compound	space group	case	method	remark	calculated VBM–CBM gap [eV]	measured
TeS2	C2, monoclinic	(100) in-plane biaxial strain of +1.2%	HSE06+D3(BJ)	-	1.88	-
CuAu-ordered InGaP2	P-4m2	+0.5% uniaxial strain along [001]	HSE06	-	1.78	unstrained Ga0.5In0.5P (alloy, F-43m): band gap 1.85 eV (direct)
Sc2SSeTe	P21/m, monoclinic	-	GW (G₀W₀@r2SCAN)	-	1.56	-
CH4	C2/c, monoclinic	under 6 GPa pressure	HISS	-	10.75	-
Zn2CdS2Te	P3m1, trigonal	-	mBJ	-	1.55	-
Au2IrZn3	P4/mmm, tetragonal	-	LDA	-	0.00	-
Mo4W	R-3m, rhombohedral	-	WC	-	0.00	-
GaIrTaLi	F-43m, cubic	-	SCAN	-	1.09	-
Al2GaIn3P4As2	Cm, monoclinic	-	r²SCAN	-	1.46	-
Ru3Zr2Hf	P4/mmm, tetragonal	-1.5% [001] uniaxial strain	HSE06	-	0.00	-
Ir3Cr	Pm-3m, cubic	ε = +3% along [111], all other strain components zero	r²SCAN	-	0.00	-
In2Ba3O6	I4/mmm, tetragonal	(110) in-plane biaxial strain of +1%	M08-SO	-	4.37	unstrained In2Ba3O6 (tetragonal, I4/mmm): band gap 2.8 eV (powder)
HfAuAl	F-43m	-	rSCAN	-	0.79	-
AgNO3	R-3c, rhombohedral	-	HSEsol	-	3.44	-
MoW5Si2	P-4m2, tetragonal	cell parameters taken from V5MoSi2	HSE06	-	0.00	-
3R-CuScO2	-	-	LDA (VWN)	-	2.23	optical gap 3.88 eV (3-layer polytype, powder, UV-vis absorption spectra)
CaSrSb4	P-1, triclinic	under biaxial strain of +1% in the (001) plane, other dimensions fixed	AM05	-	0.00	-
famatinite Cu3SbS4	I-42m, tetragonal	under biaxial strain of +2.4% in the (100) plane, other dimensions fixed	HSE06	doubtful	0.74	unstrained Cu3SbS4 (famatinite, I-42m): band gap 0.74 eV (298 K)
AlLa2Te	P4/mmm, tetragonal	cell parameters taken from La2GaTe	HISS	-	0.00	-
Al5In2As7	R3m, rhombohedral	-	Hartree-Fock	-	6.85	-
SrTe	P63/mmc, hexagonal	-1.2% [11-20] uniaxial strain	revPBE0	-	3.29	unstrained SrTe (Fm-3m): smallest direct gap 3.6 eV (optical spectroscopy)
CaGaAlSe2S2	P21	+1.6% biaxial strain in the (010) plane, other dimensions held	HSE06	-	2.36	-
Pt2ZnSi2	C2/m, monoclinic	cell parameters taken from MgPt2Si2	HSE12	-	0.00	-
CoNbSi	F-43m, cubic	+3% [111] uniaxial strain	r2SCAN50	-	3.54	-
Ag2Cs2SeTe	P4mm, tetragonal	-	SCAN0	-	2.52	-
rhombohedral TiBaO3	-	(10-10) in-plane biaxial strain of +3%	RS-DDH	-	4.17	unstrained TiBaO3 (tetragonal, P4mm): band gap 3.2 eV
HfV2Mo3	Cmmm	-	r²SCAN	-	0.00	-
PtTe	R-3m, rhombohedral	-2.4% [1-100] uniaxial strain	r2SCAN+D3(BJ)	-	0.00	unstrained PtTe (R-3m): band gap 0 eV (a metal, no gap)
W2SO5	P4mm, tetragonal	-	r²SCAN	-	0.86	-
GeSi3	R3m, rhombohedral	(0001) in-plane biaxial strain of -0.8%	LDA	-	0.37	-
La3H3I2ClBr3	Cm, monoclinic	-	HSE06+D3(BJ)	-	4.53	-
CsBrI2	R-3m	-	TPSS	-	1.77	-